Within DFT-PBE, AlCu (space group P-6m2) is found to have a D(E) averaged from about 0.2 eV below to about 0.2 eV above EF of 0.239 states/eV per atom.
The (110) surface of PdSe2 (space group Pa-3) (8.8 Å film) was studied in DFT-PBE, where its theoretical electronic band gap equals 0.00 eV. In the lab, bulk PdSe2 (Pbca) shows a band gap of 0.4 eV (powder, resistivity).
Neutral interstitial manganese in MnAs2O6 (space group P-31m) (27-atom cell) was studied in DFT-r2SCAN, where its theoretical max. energy gap near EF equals 0.333 eV and its theoretical energy of the lowest unoccupied state relative to the highest occupied state equals 0.333 eV.
The (100) surface of SnSiO4 (space group P-421m) (8.9 Å film) was studied in rigid-ion Morse (force field), where its surface energy γ equals 1.50 J/m2.
Within DFT-PBE, AgCdSb (space group F-43m) (remark: doubtful) is found to have a D(E) averaged from about 0.4 eV below to about 0.4 eV above EF of 0.357 states/eV per atom.
Within DFT-PBE, the (100) facet of Sr2LaTaAs4 (space group C2/m) (14.3 Å film) (remark: doubtful) is found to have a D(E) averaged from about 0.2 eV below to about 0.2 eV above EF of 0.336 states/eV per atom.
Within HSE06@PBE, the (010) facet of In2GaAlN4 (space group Cm) (6.7 Å film) is found to have a theoretical electronic band gap of 1.95 eV.
Within DFT-PBE, SnGeSe2 (space group Pmc2_1) is found to have a theoretical smallest direct gap of 0.881 eV.
The (11-20) facet of Mg2ZnSTe2 (space group P3m1) (4.3 Å film) was studied in HSE06@PBE, where its VBM depth below vacuum equals 6.34 eV.
Within SevenNet-0+D3(BJ) (machine-learned potential), Zn2PI (space group R3m) (remark: without LO-TO splitting) is found to have a highest Γ-point phonon frequency of 330 1/cm.
Within DFT-HSE06, antimony at the silicon position in zinc silicate-II (1 in 4) (remark: doubtful: the moment doesn't fit the electron count, so bands are partly filled on this k-mesh) is found to have a theoretical max. energy gap near EF of 2.587 eV, a theoretical energy of the lowest unoccupied state relative to the highest occupied state of 0.000 eV, a net spin magnetization integrated over the cell of 0.750 μ_B and a maximum spin magnetic moment on a single atom of 0.128 μ_B. As measured, undoped Zn2SiO4 (willemite, R-3) has a band gap of 5.4 eV.
Within DFT (LDA), a neutral hafnium-on-zirconium antisite defect in HZO (space group Pc) (24-atom cell) is found to have an average nearest-neighbor outward relaxation at the defect site of -0.010 Å and a largest displacement of a host atom of 0.013 Å.
A neutral Ga vacancy (site 1 of 4) in Ga4TeSe3 (space group P3m1) (32-atom cell) was studied in rVV10, where its theoretical energy of the lowest unoccupied state relative to the highest occupied state equals 0.000 eV.
Within DFT (LDA), the (001) facet of scheelite-type NaO4I (11.4 Å film) is found to have a surface energy γ of 0.35 J/m2.
Within WC, Cu substituting for Zn in rock-salt ZnO (space group Fm-3m) (1 in 16) is found to have a net spin magnetization integrated over the cell of 1 μ_B and a maximum spin magnetic moment on a single atom of 0.545 μ_B.
Nb2W2S5Te3 (space group Pm) was studied in r2SCAN+D3(BJ), where its volume per atom equals 21.9 A^3/atom.
Hf4TeSe6S (space group P3m1) was studied in DFT (LDA) (remark: doubtful: the gap is so narrow that the bands may be crossed or inverted), where its theoretical electronic band gap equals 0.06 eV.
The (10-10) facet of ZrTaC2 (space group R-3m) (4.6 Å film) was studied in DFT-PBE, where its vacuum work function equals 4.18 eV.
A neutral Mg-on-Zn antisite in Mg2ZnO3 (space group P-3m1) (under +1.2% of biaxial strain in the (0001) plane ({111} on the underlying cubic axes), 24-atom cell, from the pure elements) was studied in DFT-PBE, where its defect formation energy equals -2.93 eV.
VSi (space group Amm2) was studied in revPBE, where its D(E) averaged from about 0.2 eV below to about 0.2 eV above EF equals 0.562 states/eV per atom and its average Fermi velocity equals 4.337 10⁵ m/s.
WSnS4 (space group P-6m2) was studied in PBE+D3(BJ), where its volume per atom equals 19.5 A^3/atom.
Strontium at the calcium position in CaCuO2 (space group P4/mmm) (1 in 8) was studied in SevenNet-0 (machine-learned potential), where its substitution energy E_sub equals 0.32 eV.
Within DFT-r2SCAN, a neutral titanium-on-lead antisite defect (site 2 of 5) in Pb5HfTi4O15 (space group Cm) (25-atom cell, from the pure elements) is found to have a defect formation energy of -1.55 eV.
Within DFT-PBEsol, a neutral vacancy on the oxygen sublattice (site 2 of 6) in Hf2ZrNbO8 (space group Amm2) (24-atom cell, from the pure elements) is found to have a defect formation energy of 4.74 eV.